First-principles data

[HSE06] Al1 In4 P3 Sb2 (I-4m2, no. 119): calculated direct gap Eg,dir = 0.927 eV
[PBEsol] Ba2 Ga1 In1 O5 (Cm, no. 8), -0.5% (001) biaxial strain: effective mass of electrons = 0.32 m0
[LDA] Fe1 Ga1 U1 (P-62m, no. 189): net magnetic moment μ = 0.00 μB/atom
[LDA] Bi1 I1 O1, 2D sheet, +1.5% in-plane biaxial strain: calculated direct gap Eg,dir = 1.818 eV
[rev-vdW-DF2] ZnSnSi2O6 (R-3): ΔEf = -2.24 eV atom⁻¹
[GW (G0W0@PBE)] C2 N2 S1 (Pbca, no. 61), +1% (100) biaxial strain: calculated direct gap Eg,dir = 6.798 eV
[HSE06] Pb4 S2 Se1 Te1 (I-42m, no. 121): calculated direct gap Eg,dir = 1.080 eV
[LDA] FeCo2Ga3 (P4/mmm): net magnetic moment μ = 0.00 μB/atom
[r2SCAN] C1 Gd2 N2 O2 (P-3m1, no. 164), +1.5% (0001) biaxial strain (remark: doubtful: the result may have an error that comes from the set-up or the analysis): effective mass of electrons = 1.02 m0
[HSE06@PBE] As5 Ga6 P1 (Cm, no. 8), (010) in-plane biaxial strain of -3%, no out-of-plane cell relaxation: calculated band gap Eg = 1.64 eV
[PBEsol] Ga1 Lu1 O3 (Imma, no. 74): average volume per atom = 10.9 Å³ per atom
[PBEsol] CaB2O4 (Cccm): average volume per atom = 9.6 Å³ per atom; vs measured: CaB2O4 (Pccn): volume = 10.35 Å³/atom (diffraction)
[r2SCAN0] C8H4Cr2Se8P2 (Cmce): calculated direct gap Eg,dir = 2.358 eV
[r2SCAN] Ba3 Cr1 O9 Ta2 (P-3m1, no. 164), +1% uniaxial strain parallel to [0001]: average lateral strain = -0.252 %
[r2SCAN] As1 In2 N8 P1 Zn4 (Pm, no. 6): average volume per atom = 11.9 Å³ per atom
[r2SCAN] B1 Fe5 Si2 (I4/mcm, no. 140): S-wave velocity of the polycrystalline material = 3.968 km s⁻¹, θD from elastic constants = 600.2 K